- BaCaTi<sub>2</sub>O<sub>6</sub> (#123), uniaxial strain ε = +1% along [001]: r2SCAN+SOC atomic volume 12.2 Å³ per atom
- In<sub>2</sub>PAs (#115): GGA-PBE a-axis length 4.284 Å, c 6.062 Å, density 5.007 g/cm3, ⟨d<sub>NN</sub>⟩ 2.610 Å, smallest first-neighbour distance of phosphorus 2.595 Å, d<sub>max</sub> from P to its first coordination shell 2.595 Å
- HfTiSi2 (Pmmm): GGA-PBEsol a-axis length 3.744 Å, b 3.843 Å, c 4.320 Å, density 7.548 g/cm3, ⟨d<sub>NN</sub>⟩ 2.682 Å
- LuOCl (P4/nmm), on the lattice of LaOCl: DFT-LDA calculated direct band gap 4.192 eV
- MnFe<sub>2</sub>Ni<sub>2</sub> (#107), uniaxial strain ε = -1% along [001]: GGA-PBE a-axis length 2.487 Å, c 17.43 Å, density 8.747 g/cm3, ⟨d<sub>NN</sub>⟩ 2.440 Å, smallest first-neighbour distance of iron 2.369 Å, d<sub>max</sub> from Fe to its first coordination shell 2.521 Å
- Li<sub>2</sub>H<sub>2</sub>SbCl (#6), under 5 GPa pressure: GGA-PBE atomic volume 14.4 Å³ per atom
- CaMgBiF (#129): GGA-PBEsol bulk modulus B 46 GPa
- TaNbN2 (Pmm2), +1% biaxial strain in the (001) plane: PET-OMat-S (machine-learned potential) atomic volume 11.2 Å³ per atom
- In2Ga3AlN6 (Cm): GGA-PBEsol a-axis length 17.27 Å, b 3.273 Å, c 5.281 Å, density 6.115 g/cm3, ⟨d<sub>NN</sub>⟩ 1.960 Å, angle β between the conventional lattice vectors a and c 90.06 °
- Cd<sub>2</sub>ZnS<sub>3</sub> (#44), under 3 GPa pressure: r2SCAN+D4 low-frequency dielectric constant 8.4
- TaNb (#123): GGA-PBE density 12.49 g/cm3, ⟨d<sub>NN</sub>⟩ 2.870 Å
- Mg<sub>3</sub>ZnO<sub>4</sub> (#123), uniaxial strain ∥ [001]: -4.5%, transverse dimensions constant: rigid-ion Morse (force field) strain energy per atom 22.28 meV atom⁻¹, σ (uniaxial, tension positive) -18.75 GPa
- Sc<sub>3</sub>Ga<sub>2</sub>N<sub>5</sub> (#139), in the Sc<sub>3</sub>In<sub>2</sub>N<sub>5</sub> lattice: GGA-PBE lowest zone-center optical phonon frequency (negative if imaginary) -164.0 1/cm
- GeTiO<sub>4</sub> (#113), (001) in-plane biaxial strain of +1.6%: GGA-PBE atomic volume 10.5 Å³ per atom
- CdSiO<sub>3</sub> (cadmium metasilicate) (#167): HSE06@PBE calculated band gap 4.11 eV; vs expt.: CdSiO3 (P21/c): band gap = 5.1 eV (powder, 10 K, synchrotron UV-VUV luminescence excitation edge)
- GaAlO3 (R-3c), on the lattice of InAlO3: HSE06@PBE calculated band gap 3.67 eV; vs expt.: GaAlO3 (alloy, R-3c): band gap = 6.45 eV (film, XPS energy-loss onset)
- Sr<sub>2</sub>ScNbO<sub>6</sub> (#123): GGA-PBE formation enthalpy -3.07 eV atom⁻¹
- Li2MgSn (Fm-3m): PET-MAD-S 1.6 (machine-learned potential) lowest zone-center optical phonon frequency (negative if imaginary) 142.0 1/cm
- Lu<sub>3</sub>Pt<sub>2</sub>CoBi<sub>3</sub> (#44): GGA-PBEsol formation enthalpy -0.82 eV atom⁻¹
- Ti3V2N5 (R-3m), at 15 GPa: TPSS (remark: doubtful) DOS near E<sub>F</sub> (about ±0.2 eV) 0.468 states/eV per atom
- K<sub>2</sub>TaNbO<sub>6</sub> (#225): r²SCAN (remark: doubtful: two programs disagree under PBEsol) lowest zone-center optical phonon frequency (negative if imaginary) -139.0 1/cm
- La<sub>2</sub>NiSnO<sub>6</sub> (#14), magnetic ordering: ferromagnetic: GGA-PBE atomic volume 13.3 Å³ per atom
- Ga<sub>3</sub>BIn (#221): GGA-PBE atomic volume 18.4 Å³ per atom
- CsNbWO<sub>6</sub> (#74), biaxially strained by +4.5% in the (100) plane, cell otherwise fixed: r²SCAN hole effective mass m<sub>h</sub>* harmonically averaged over directions 1.780 mₑ, strain energy per atom 57.12 meV atom⁻¹, ⟨σ<sub>∥</sub>⟩ (tension positive) 12.08 GPa